Calculated properties

Calculations on SrNiPt4Sb3 (Cmcm) with r²SCAN yield a ρ$_{calc}$ of 11.45 g/cm3, a decomposition energy ΔE$_d$ (compound minus competing phases) of 76 meV atom⁻¹, a cohesive energy of 4.62 eV atom⁻¹ and a total DOS at the Fermi energy of 0.32 per eV per atom.

Calculations on K2LaIrO6 (Fm-3m) with r²SCAN yield a largest local moment of 0.76 Bohr magnetons, a saturation magnetisation μ_0M_s of 0.15 T, a spin polarization ratio at the Fermi energy (absolute value) of 96 % and an energy change from FM to the most stable non-FM ordering of 4 meV per magnetic atom.

With r²SCAN, we obtain for CdBa$_2$P$_2$ (Cmc2$_1$) an ε$_∞$ (r2SCAN) of 8.74.

With r²SCAN, we obtain for VZrS$_2$ (P6$_3$/mmc) a bulk modulus of 121 GPa.

Calculations on O3-FeLiO$_2$ with r²SCAN yield a largest local moment of 3.88 Bohr magnetons, a saturation magnetisation μ_0M_s of 0.00 T and an energy change from FM to the most stable non-FM ordering of -14 meV per magnetic atom. As measured, FeLiO2 (tetragonal, I41/amd) has an ordered moment of 4.5 μB (for Fe, 77 K).

With r2SCAN+rVV10, we obtain for GaTaO4 (Pnc2) a ρ$_{calc}$ of 8.25 g/cm3 and a cohesive energy of 6.51 eV atom⁻¹.

Calculations on Co$_2$Ba$_3$Si$_2$F$_4$ (I4/mmm) (no spin) with r²SCAN yield a volume per atom of 19.3 Å^3/atom.

With r2SCAN+rVV10, we obtain for TiAc$_2$SeS$_4$ (P2$_1$) a magnetic moment per atom of 0.00 Bohr magnetons per atom.

Calculations on La2In3 (P4/mbm) with r²SCAN yield a volume per atom of 30.3 Å^3/atom.

With r2SCAN+U, we obtain for CrBaKF$_6$ (P3m1) a volume per atom of 14.1 Å^3/atom.

Calculations on RbH (Cmcm) with r2SCAN+rVV10 yield a theoretical band-gap energy of 3.12 eV. Experimentally, RbH (Fm-3m) has a band gap of 4.91 eV (powder, optical transmission).

Calculations on Fe$_2$K$_5$P$_4$ (I222) with r²SCAN yield an E$_{form}$ of -0.41 eV atom⁻¹.

With r2SCAN+rVV10, we obtain for Cs2SbCl6 (Fm-3m) (no spin) a ρ$_{calc}$ of 3.66 g/cm3, a cohesive energy of 3.06 eV atom⁻¹ and a total DOS at the Fermi energy of 0.466 per eV per atom.

Calculations on IrNiRe (Ama2) with r²SCAN yield a ρ$_{calc}$ of 18.50 g/cm3, a cohesive energy of 6.60 eV atom⁻¹ and a total DOS at the Fermi energy of 0.66 per eV per atom.

Calculations on ScZnGa (Pnma) with r²SCAN (remark: the magnetic order is undecided) yield a magnetic moment per atom of 0.06 Bohr magnetons per atom.

Calculations on Al$_4$NiFe$_4$W (P4/nmm) with r²SCAN yield an E$_{form}$ of -0.27 eV atom⁻¹.